First-principles data

## GeZrO<sub>4</sub> [No. 31]
SevenNet-l3i5 (machine-learned potential) results
volume: 11.5 Å³/atom
observed: GeZrO4 (I41/a): volume = 10.41 Å³/atom (diffraction)

## Zr<sub>4</sub>CAs<sub>4</sub> [No. 139]
DFT-PBEsol results
volume: 25.7 Å³/atom

## Ge3C [P-4m2], -2.4% biaxial strain in the (110) plane
DFT-PBEsol results
volume: 16.4 Å³/atom

## Pb<sub>2</sub>Si<sub>4</sub>CGe<sub>5</sub> [No. 156]
DFT-PBE results
volume: 22.9 Å³/atom